caesium silver bismuth chloride double perovskite by DFT-PBE → bulk modulus K 23 GPa
rock-salt CaO [Fm-3m] by optB88-vdW → bulk modulus K 114 GPa; vs experiment: bulk modulus = 110 GPa (NaCl type)
rock-salt lanthanum monotelluride [Fm-3m] by BEEF-vdW → bulk modulus K 52 GPa; vs experiment: bulk modulus = 60.6 GPa
perovskite KNiF3 [Pm-3m] by r²SCANh → bulk modulus K 91 GPa; vs experiment: bulk modulus = 85.1 GPa (adiabatic)
triclinic cupric tungstate by PBE+D3, Reuss's bound, as under hydrostatic pressure → bulk modulus K 71 GPa; vs experiment: bulk modulus = 139 GPa
WB4 [P63/mmc] by rev-vdW-DF2 → bulk modulus K 297 GPa; vs experiment: WB4 (hexagonal hP10, P63/mmc): bulk modulus = 262.5 GPa (single crystal, 295 K, single-crystal X-ray diffraction under pressure to 54 GPa)
α-MoSi2 [I4/mmm] by r²SCAN+D3 → bulk modulus K 228 GPa; vs experiment: bulk modulus = 193.5 GPa (tetragonal, about 96% dense, 6.041 g/cc)
NaSi3BO8 [P-1] by PBE0, Reuss's bound, as under hydrostatic pressure → bulk modulus K 66 GPa; vs experiment: bulk modulus = 68.7 GPa (triclinic feldspar, B ordered in T1o, high-pressure powder X-ray diffraction)
calcium metagermanate perovskite [Pnma] by r²SCAN+rVV10 → bulk modulus K 204 GPa; vs experiment: bulk modulus = 194 GPa (GdFeO3-type perovskite, isothermal, from high-pressure compression)
Ca5(PO4)3F [P63/m] by DFT-r2SCAN → bulk modulus K 95 GPa; vs experiment: bulk modulus = 98 GPa (fluorapatite)
NaCl-type rubidium bromide by AM05 → bulk modulus K 11 GPa; vs experiment: bulk modulus = 13 GPa (polycrystal, 298 K)
matlockite-type lead bromide fluoride by AM05 → bulk modulus K 23 GPa
sodalite-type Ca4Al6WO16 [I-43m] by rVV10 → bulk modulus K 83 GPa; vs experiment: Ca4Al6WO16 (sodalite type): bulk modulus = 59 GPa
scandium orthoaluminate perovskite by revPBE → bulk modulus K 194 GPa; vs experiment: bulk modulus = 218 GPa (orthorhombic perovskite, 298 K)
orthorhombic gadolinium ferrite by rev-vdW-DF2 → bulk modulus K 174 GPa; vs experiment: bulk modulus = 182 GPa (GdFeO3-type perovskite, isothermal, from high-pressure compression)
CsTi3Bi5 [P6/mmm] by rVV10, Reuss's bound, as under hydrostatic pressure → bulk modulus K 25 GPa
spinel ZnFe2O4 [Fd-3m] by DFT-HSE06 → bulk modulus K 186 GPa; vs experiment: bulk modulus = 174.8 GPa (franklinite, adiabatic, ultrasonic)
fcc copper by DFT-PBE → bulk modulus K 141 GPa; vs experiment: bulk modulus = 137.8 GPa
zircon-type thulium(III) phosphate by r²SCAN, Reuss's bound at 300 K → bulk modulus K 153 GPa; vs experiment: bulk modulus = 135 GPa (zircon, high-pressure powder XRD)
iron(III) oxychloride (FeOCl) [Pmmn] by DFT (LDA) → bulk modulus K 61 GPa; vs experiment: bulk modulus = 45 GPa (FeOCl type, 6 K, XRD equation of state)
Ca2Fe2O5 [Pnma] by rev-vdW-DF2 → bulk modulus K 127 GPa
bismuth copper selenium oxide (BiCuOSe) [P4/nmm] by optB88-vdW → bulk modulus K 79 GPa; vs experiment: bulk modulus = 83 GPa (powder, synchrotron XRD in diamond anvil cell)
thenardite-type cadmium orthosilicate by r²SCAN+D3 → bulk modulus K 134 GPa; vs experiment: bulk modulus = 119.5 GPa (thenardite structure, high-pressure structure refinement)
α-elemental tin by DFT-PBE → bulk modulus K 36 GPa; vs experiment: bulk modulus = 43 GPa (diamond cubic (alpha))